First-principles data

## tetragonal TiMo5Pt2 [P-4m2, tetragonal]
PET-OMat-S (machine-learned potential) results
volume per atom: 15.7 A^3/atom

## TiSiC2 [P-4m2]
PET-MAD-S 1.6 (machine-learned potential) results
volume per atom: 11.7 A^3/atom

## rock-salt KH
TPSS results
volume per atom: 23.0 A^3/atom
experiment: volume 23.15 Å³/atom (diffraction)

## tetragonal CuTlSe2 [I-42d, tetragonal]
LDA results
volume per atom: 24.2 A^3/atom
experiment: volume 24.81 Å³/atom (diffraction)

## trigonal HgZnSe2 [P3m1, trigonal]
GGA-PBEsol results
volume per atom: 25.6 A^3/atom

## orthorhombic BAlNP [Pmm2, orthorhombic]
r²SCAN results
volume per atom: 11.2 A^3/atom

## CaZn2P2 [P-3m1], at 20 GPa
LDA results
volume per atom: 15.1 A^3/atom
experiment: CaZn2P2 (P-3m1) at ambient pressure: volume 19.31 Å³/atom (diffraction)

## cubic Cu3OI [Pm-3m, cubic]
MACE-MPA-0 (machine-learned potential) results
volume per atom: 15.7 A^3/atom

## LuRu [Pm-3m]
GGA-PBEsol results
volume per atom: 17.8 A^3/atom
experiment: volume 18.45 Å³/atom (diffraction)

## Mg3Lu2Sc [P-3m1]
PET-OMAD-S (machine-learned potential) results
volume per atom: 24.0 A^3/atom

## B20 RuSi
PET-OMAD-S (machine-learned potential) results
volume per atom: 12.9 A^3/atom

## hexagonal diamond Si [P63/mmc, hexagonal]
rSCAN results
volume per atom: 20.1 A^3/atom
experiment: Si (Fd-3m): volume 20.02 Å³/atom (298 K, diffraction)

## cubic GaB3As4 [P-43m, cubic]
PET-OMat-S (machine-learned potential) results
volume per atom: 16.3 A^3/atom

## rock-salt NbC, +0.75% axial strain in the [001] direction
GGA-PBEsol results
volume per atom: 11.1 A^3/atom
experiment: unstrained NbC (Fm-3m): volume 11.16 Å³/atom (diffraction)

## BGaP2 [P-4m2]
LDA results
volume per atom: 15.1 A^3/atom

## AlB2-type MgB2 [P6/mmm, hexagonal], pressure: 10 GPa
WC results
volume per atom: 9.1 A^3/atom
experiment: MgB2 (P6/mmm) at ambient pressure: volume 9.68 Å³/atom (diffraction)

## β-PbF2, pressure: 5 GPa
LDA results
volume per atom: 15.3 A^3/atom
experiment: PbF2 (Fm-3m) at ambient pressure: volume 18.02 Å³/atom (diffraction)

## BeMoO4 [F-43m]
PET-OMat-S+D3(BJ) (machine-learned potential) results
volume per atom: 19.8 A^3/atom

## rock-salt BaS, (001)-plane biaxial strain: +0.8%
PBE+D3(BJ) results
volume per atom: 32.9 A^3/atom
experiment: unstrained BaS (Fm-3m): volume 32.58 Å³/atom (diffraction)

## CaF2-type PtGa2
LDA results
volume per atom: 17.1 A^3/atom
experiment: volume 17.21 Å³/atom (diffraction)

## MgZnSe2 [R3m]
GGA-PBEsol results
volume per atom: 24.3 A^3/atom

## tetragonal NiSi3P4 [I-42m, tetragonal], (001)-plane biaxial strain: +2%
GGA-PBEsol results
volume per atom: 17.6 A^3/atom
experiment: unstrained NiSi3P4 (I-42m): volume 17.22 Å³/atom (diffraction)

## vacancy-ordered double perovskite Rb2TiCl6
r²SCAN results
volume per atom: 27.6 A^3/atom
experiment: volume 27.13 Å³/atom (diffraction)

## Pd3Lu [Pm-3m]
rev-vdW-DF2 results
volume per atom: 16.7 A^3/atom
experiment: volume 16.35 Å³/atom (diffraction)